## NaZnSc(SO4)3 (space group No. 161)
r2SCAN results
volume: 13.3 Å³/atom

## Ir2ZnSi (space group Cmcm)
r2SCAN results
volume: 13.7 Å³/atom

## TbDyCu2O4 (space group No. 164)
r2SCAN results
volume: 15.4 Å³/atom

## Y2Cu3Ga5 (space group No. 115)
r2SCAN results
volume: 17.2 Å³/atom

## Sr2CdNpO6 (space group No. 14)
r2SCAN results
volume: 14.8 Å³/atom

## Ca2AuZn (space group Amm2)
r2SCAN results
volume: 25.6 Å³/atom

## YbMgPd (space group No. 62)
r2SCAN results
volume: 21.5 Å³/atom
experimental value: volume 21.93 Å³/atom (diffraction)

## La2Cu5Al5 (space group No. 47)
r2SCAN results
volume: 17.2 Å³/atom

## Ba2Ni2Zn (space group No. 71)
r2SCAN results
volume: 25.5 Å³/atom

## IrPd2Al3 (space group P4/mmm)
r2SCAN results
volume: 13.9 Å³/atom

## Ca3LaMn4O12 (space group No. 6)
r2SCAN+U results
volume: 10.8 Å³/atom

## V9W4 (space group No. 166)
r2SCAN results
volume: 14.1 Å³/atom

## TlPdPS4 (space group No. 140)
r2SCAN+rVV10 results
volume: 26.7 Å³/atom

## C20H18Fe3N4O18 (space group No. 2)
r2SCAN+rVV10 results
volume: 8.8 Å³/atom

## KCdAcCl6 (space group P-31c)
r2SCAN+rVV10 results
volume: 31.8 Å³/atom

## NH4(HCl)4Cl (space group No. 88)
r2SCAN+rVV10 results
volume: 17.1 Å³/atom

## CsRuP2O7 (space group C2)
r2SCAN results
volume: 17.4 Å³/atom

## Sc3Ir3Ge2Si (space group No. 189)
r2SCAN results
volume: 16.1 Å³/atom

## SbPO2Cl6 (space group No. 14)
r2SCAN+rVV10 results
volume: 24.5 Å³/atom

## Au5InGa (space group No. 123)
r2SCAN results
volume: 18.6 Å³/atom

## ZnVO3 (space group No. 2)
r2SCAN+U results
volume: 10.4 Å³/atom

## NbPt9Ga2 (space group P4/mmm)
r2SCAN results
volume: 15.2 Å³/atom

## Cs2LiAu3F12 (space group No. 148)
r2SCAN results
volume: 17.1 Å³/atom

## K6HgBr8 (space group No. 148)
r2SCAN+rVV10 results
volume: 33.3 Å³/atom